Computed values

Within DFT (PBE), ordered Ni2Si0.5Ge0.5O4 (F-43m) (-4.5% biaxial strain in the (001) plane, other dimensions held) (remark: doubtful) is found to have an electron effective mass m* of 0.85 mₑ. Within DFT (PBEsol), an isolated sheet of copper monotelluride (+0.5% biaxial strain in its plane) is found to have a calculated band gap of 0.0 eV. Within EAM (force field), AgAl (Pmmn) (-1.2% biaxial strain in the (010) plane) (remark: doubtful: it relaxed to a cell whose proportions differ from the given one's by over 8%) is found to have a volume per atom of 17 A^3/atom. Experimentally, unstrained AgAl (R-3m) has a volume of 17.18 Å³/atom (diffraction). cubic barium stannate (Pm-3m) was studied in rigid-ion Morse (force field) (remark: without LO-TO splitting), where its highest optical phonon frequency at Γ equals 666 cm-1. When it is measured, the highest zone-centre phonon is 723 cm⁻¹ (cubic perovskite, single crystal, LO3 mode, flux-grown, far-IR spectroscopy). Within PET-MAD-S 1.6+D3(BJ) (machine-learned potential), HfGeSi4N8 (F-43m) is found to have a heat of formation of -1.0 eV/atom. IrPt2CuAl2 (P-4m2) was studied in revPBE, where its calculated band gap equals 0.0 eV. Within DFT (PBEsol), YSc2AlN4 (Cm) (Cm order with 46% unlike pairs) is found to have a calculated band gap of 0.3 eV. ordered Ga0.5Al0.5N (P3m1) (at 12 GPa) was studied in DFT (PBEsol), where its volume per atom equals 10 A^3/atom. MnCoBi (Pnma) was studied in PET-OMat-S (machine-learned potential) (remark: without LO-TO splitting), where its highest optical phonon frequency at Γ equals 212 cm-1. Within DFT (PBEsol), RuOS (Pmn21) (-1.6% biaxial strain in the (001) plane) is found to have a volume per atom of 12 A^3/atom. Within DFT (PBE), CdMnTe2 (R3m) (-0.75% uniaxial strain along [11-20]) (remark: not the ground state) is found to have a lattice constant c of 22.34 Å, a ρ of 5.159 g cm⁻³, an average nearest-neighbor distance of 2.770 Å, a shortest center-to-vertex distance in the Te coordination polyhedron of 2.729 Å, a d_max from Te to its first coordination shell of 2.863 Å and a strain averaged over the two transverse directions of 0.260 %. Within PET-OMAD-S (machine-learned potential), β-molybdenum disilicide (+0.8% uniaxial strain along [1-100]) (remark: without LO-TO splitting) is found to have a highest optical phonon frequency at Γ of 404 cm-1. As measured, unstrained MoSi2 (I4/mmm) has a highest zone-centre phonon of 440 cm⁻¹ (Raman scattering). cubic perovskite lead metastannate was studied in HSE03, where its calculated minimum direct band gap equals 3.950 eV. Experiment gives PbSnO3 (Fd-3m) a band gap of 2.8 eV (powder, UV-vis diffuse reflectance). bcc iron was studied in optB86b-vdW, where its Θ_D (elastic) equals 505.6 K. Experiment gives Fe (Im-3m) a Debye temperature of 453 K (calorimetric, heat capacity Debye fit). Within DFT (PBEsol), ordered Ge0.75Sn0.25 (Cm) is found to have a mean Sn-site bond distance (CN = 4) of 2.618 Å. KYTi2O6 (Amm2) was studied in DFT (PBE), where its calculated band gap equals 2.3 eV.